First-principles data

Crystal & Space group & Case & Theory & Remark & Highest zone-center phonon [cm⁻¹] & experimental value \\
\hline
SmIr2Sn2 & I4/mmm, no. 139 & - & r2SCAN meta-GGA & without LO-TO splitting & 229 & - \\
Cd3InAlS6 & R3m, no. 160 & in the Zn3InAlS6 lattice & r2SCAN+D3(BJ) & without LO-TO splitting & 445 & - \\
SO2 & P21 & at 3 GPa & r2SCAN+D3(BJ) & without LO-TO splitting & 1308 & SO2 (Aea2) at ambient pressure: highest zone-centre phonon 1322 cm⁻¹ (infrared absorption) \\
Rh2Ni3 & Immm & - & r2SCAN meta-GGA & without LO-TO splitting & 246 & - \\
Na2ZnHfSeS3 & Cm, no. 8 & - & DFT (PBEsol) & without LO-TO splitting & 359 & - \\
strontium pyrovanadate & C2/m, no. 12 & - & DFT (PBEsol) & without LO-TO splitting & 909 & - \\
Sn2GeSSe5 & P3m1, no. 156 & - & PET-MAD-S 1.6+D3(BJ) (machine-learned potential) & without LO-TO splitting & 327 & - \\
YNaSSe & Cmm2, no. 35 & in the YAgSSe lattice & HSE06 hybrid DFT & without LO-TO splitting & 399 & - \\
CaWO4 & I41/a & at 6 GPa & DFT (PBEsol) & without LO-TO splitting & 919 & CaWO4 (scheelite, I41/a) at ambient pressure: highest zone-centre phonon 912 cm⁻¹ (quoted from earlier observation) \\
YGa4BN6 & P3m1, no. 156 & - & r2SCAN meta-GGA & without LO-TO splitting & 1096 & - \\
SrZrPd2 & P4/mmm, no. 123 & (001) biaxial strain, ε∥ = -1.5%, ε⊥ = 0 & DFT (PBEsol) & without LO-TO splitting & 186 & - \\
AuAlSnS4 & I-4, no. 82 & in the AgAlSnS4 lattice & HSE06 hybrid DFT & without LO-TO splitting & 444 & - \\
RbKNaTiOF5 & Imm2, no. 44 & - & r2SCAN meta-GGA & without LO-TO splitting & 882 & - \\
Hg6ZnS2Se5 & R3m, no. 160 & - & DFT (PBEsol) & without LO-TO splitting & 259 & - \\
YPdP & P63/mmc & +3% biaxial strain in the (0001) plane, other dimensions held & HSE06 hybrid DFT & without LO-TO splitting & 251 & - \\
CaMgScIn & F-43m & - & DFT (PBEsol) & without LO-TO splitting & 230 & - \\
Tl2Pb2S3 & C2/m & +2% biaxial strain in the (001) plane & rVV10 & without LO-TO splitting & 231 & - \\
La2SbO2 & I4/mmm, no. 139 & - & DFT (PBEsol) & without LO-TO splitting & 443 & - \\
TaNi5Al4 & P4/mmm, no. 123 & - & HSE06 hybrid DFT & without LO-TO splitting & 338 & - \\
KTlGeCl6 & F-43m & on the lattice of CsKGeCl6 & PET-OMat-S (machine-learned potential) & without LO-TO splitting & 285 & - \\
chalcopyrite copper aluminium diselenide & - & (100)-plane biaxial strain: +1% & r2SCAN meta-GGA & without LO-TO splitting & 365 & - \\
Mg3AlB8 & P6/mmm, no. 191 & - & PET-OMAD-S (machine-learned potential) & without LO-TO splitting & 833 & - \\
TaRhNi4 & F-43m, no. 216 & (001)-plane biaxial strain: +1.5% & DFT (PBEsol) & without LO-TO splitting & 427 & - \\
ZnAg3 & Pm-3m, no. 221 & - & PET-OMAD-S (machine-learned potential) & without LO-TO splitting & 181 & - \\
LiNaZnS2 & C2/c, no. 15 & - & DFT (PBEsol) & without LO-TO splitting & 398 & - \\
B2 MnPd & Pm-3m & -1.2% biaxial strain in the (001) plane & r2SCAN meta-GGA & not the ground state; without LO-TO splitting & 206 & - \\
Lu3CuO6 & P-1, no. 2 & - & r2SCAN meta-GGA & without LO-TO splitting & 649 & - \\
K2TlAsI6 & R3, no. 146 & - & SevenNet-l3i5 (machine-learned potential) & without LO-TO splitting & 126 & - \\
lutetium pyrogermanate & C2/m, no. 12 & in the Lu2Si2O7 lattice & DFT (PBEsol) & without LO-TO splitting & 1006 & - \\
RbBe4As3 & P4/mmm & - & MACE-MPA-0+D3(BJ) (machine-learned potential) & without LO-TO splitting & 549 & - \\
Pd2Se2IBr3 & Pm, no. 6 & in the Pd2Te2IBr3 lattice & rVV10 & without LO-TO splitting & 214 & - \\
magnesium metavanadate & C2/m, no. 12 & (010) biaxial strain, ε∥ = -2.4%, ε⊥ = 0 & DFT (PBEsol) & without LO-TO splitting & 1005 & unstrained MgV2O6 (C2/m): highest zone-centre phonon 925 cm⁻¹ (powder, Raman) \\